formula & space group & case & measured & functional & result \\
\hline
Co-Pd-Ni compound Co₇Pd₄Ni₃ & P3m1, no. 156 & Zn-for-Co substitution (site 1 of 7), 3.57% Zn & - & DFT (r2SCAN) & lattice constant a 2.596 Å; lattice constant c 29.11 Å; mean distance from the doped site to its 12 nearest neighbours 2.546 Å; change in volume per atom 0.501 % \\
LiNbOsSn & F-43m & - & - & DFT (r2SCAN) & lattice constant a 6.330 Å; density 10.70 g/cm³; mean distance to the nearest neighbour 2.741 Å; shortest distance between two atoms 2.741 Å \\
L12 Co₃V & - & - & a = 3.562 Å (polycrystal, X-ray diffraction) & DFT (r2SCAN) & lattice constant a 3.476 Å \\
Sn3PtS5Te3 & Cm & Bi substituting for Sn (site 1 of 3), 1 in 6 & - & rVV10 & lattice constant a 24.96 Å; lattice constant b 3.873 Å; lattice constant c 6.753 Å; mean distance from the doped site to its 6 nearest neighbours 2.939 Å; change in volume per atom 0.889 % \\
trirutile-type nickel tantalate & - & Si-for-Ni substitution, 1 in 4 & - & DFT (r2SCAN) & lattice constant a 4.669 Å; lattice constant c 9.099 Å; mean distance from the doped site to its 6 nearest neighbours 1.847 Å; change in volume per atom -2.335 % \\
Cd5ZnSe5Te & Pmm2 & Tl substituting for Cd (site 5 of 5), 1 in 10 & - & DFT (r2SCAN) & lattice constant a 4.340 Å; lattice constant b 4.366 Å; lattice constant c 18.59 Å; mean distance from the doped site to its 4 nearest neighbours 2.846 Å; change in volume per atom 2.057 % \\
zinc(II) oxide & P3m1, no. 156 & Li-for-Zn substitution, 1 in 18 & - & DFT (r2SCAN) & lattice constant a 3.228 Å; lattice constant c 5.213 Å; mean distance from the doped site to its 4 nearest neighbours 1.972 Å; change in volume per atom -1.037 % \\
Ba2BiSbO6 & C2/m & - & - & hybrid DFT (HSE06) & lattice constant a 10.44 Å; lattice constant b 6.030 Å; lattice constant c 6.078 Å; density 7.458 g/cm³; mean distance to the nearest neighbour 2.173 Å; β of the conventional cell 125.3 ° \\
lanthanum monoxide & - & (110) film, about 10 Å thick & - & DFT-PBEsol & lattice constant a 7.400 Å; lattice constant b 10.46 Å; mean distance to the nearest neighbour 2.256 Å; height between the outermost atoms 8.863 Å \\
calcium carbonate-IIIb & - & - & - & DFT (r2SCAN) & lattice constant a 6.212 Å; lattice constant b 6.416 Å; lattice constant c 6.429 Å \\
NiCaCN & P4/nmm, no. 129 & - & - & DFT (r2SCAN) & lattice constant a 3.443 Å; lattice constant c 7.421 Å \\
Ta-Ru compound Ta₂Ru & P4/mmm, no. 123 & - & - & DFT (r2SCAN) & lattice constant a 3.193 Å; lattice constant c 9.684 Å; density 15.57 g/cm³; mean distance to the nearest neighbour 2.762 Å; shortest distance between two atoms 2.727 Å \\
titanium tin sulfide TiSnS₄ & P3m1, no. 156 & - & - & r²SCAN+D3(BJ) & lattice constant a 3.542 Å; lattice constant c 23.48 Å \\
Heusler AlCo₂Nb & - & - & a = 5.946 Å (L2_1 (Heusler)) & DFT-PBEsol & lattice constant a 5.890 Å \\
LaRhNiSnSb & P4/nmm & - & - & DFT (r2SCAN) & lattice constant a 4.438 Å; lattice constant c 10.49 Å \\
Zn-In compound Zn₃In & - & (001) film, about 8 Å thick & - & DFT-PBEsol & lattice constant a 5.264 Å; lattice constant b 12.55 Å; mean distance to the nearest neighbour 2.625 Å; height between the outermost atoms 6.554 Å \\